Simulation summary

Q: What does r²SCAN give for SrRhSi (#129)?
A: The cell volume per atom is 25 Å^3/atom.

Task: estimate the HISS result for MgY2Au (P4/mmm).
Answer: cell volume per atom 25 Å^3/atom

Task: estimate the OFR2 result for ordered Si0.5Sn0.5 (#166) (uniaxial strain ε = -0.5% along [0001]).
Answer: cell volume per atom 27 Å^3/atom

Task: estimate the MACE-MPA-0+D3(BJ) (machine-learned potential) result for CaSbNO2 (#46).
Answer: cell volume per atom 13 Å^3/atom

Q: What does PET-OMAD-S (machine-learned potential) give for Mg2Nb2Zr (#139)?
A: The cell volume per atom is 20 Å^3/atom.

Q: What does PBEsol give for erbium orthovanadate (#88)?
A: The cell volume per atom is 11 Å^3/atom.
When ErVO4 (I41/amd) is measured, the volume is 13.17 Å³/atom (diffraction).

Task: estimate the vdW-DF2 result for Ba2AsCl (#123).
Answer: cell volume per atom 38 Å^3/atom

Q: What does HSEsol give for CdAlSiN3 (#4)?
A: The cell volume per atom is 11 Å^3/atom.

Q: What does r2SCAN-L give for Zr3ZnC (#221)?
A: The cell volume per atom is 18 Å^3/atom.

Q: What does PBEsol give for NiCu3 (#47)?
A: The cell volume per atom is 11 Å^3/atom.

Q: What does LDA give for zinc diphosphide (#194)?
A: The cell volume per atom is 15 Å^3/atom.
When ZnP2 (P43212) is measured, the volume is 19.82 Å³/atom (diffraction).

Q: What does MACE-MPA-0 (machine-learned potential) give for GaBiSe2 (#12)?
A: The cell volume per atom is 28 Å^3/atom.

Q: What does PBEsol give for Sc3Pd2Mg3Si (#189)?
A: The cell volume per atom is 19 Å^3/atom.

Q: What does HSEsol give for Sc8Zr2ZnHg (I4/mmm)?
A: The cell volume per atom is 23 Å^3/atom.

Q: What does BEEF-vdW give for Nb2RuCu (#225)?
A: The cell volume per atom is 16 Å^3/atom.

Q: What does MS-PBEl give for CaMgRh2C2 (Fmmm)?
A: The cell volume per atom is 15 Å^3/atom.

Task: estimate the r²SCAN result for HfAg2 (P6/mmm).
Answer: cell volume per atom 18 Å^3/atom

Task: estimate the MACE-MPA-0 (machine-learned potential) result for GaAlAsSb (#25).
Answer: cell volume per atom 27 Å^3/atom

Q: What does HISS give for LaYH4 (#123) (superlattice with 1/1 periodicity)?
A: The cell volume per atom is 13 Å^3/atom.

Q: What does LDA give for ordered Ba0.5Ca0.5 (#65)?
A: The cell volume per atom is 45 Å^3/atom.

Q: What does GFN1-xTB (tight binding) give for B4N2PAs (#160) (uniaxial strain ε = -0.5% along [0001])?
A: The cell volume per atom is 9 Å^3/atom.

Task: estimate the r2SCAN+D3(BJ) result for fluorine (#166) (under 4.5 GPa) (remark: doubtful).
Answer: cell volume per atom 11 Å^3/atom

Task: estimate the LDA result for W3Ir (#223).
Answer: cell volume per atom 15 Å^3/atom

Q: What does Stillinger-Weber (force field) give for ordered Hg0.125Zn0.875S (#156)?
A: The cell volume per atom is 20 Å^3/atom.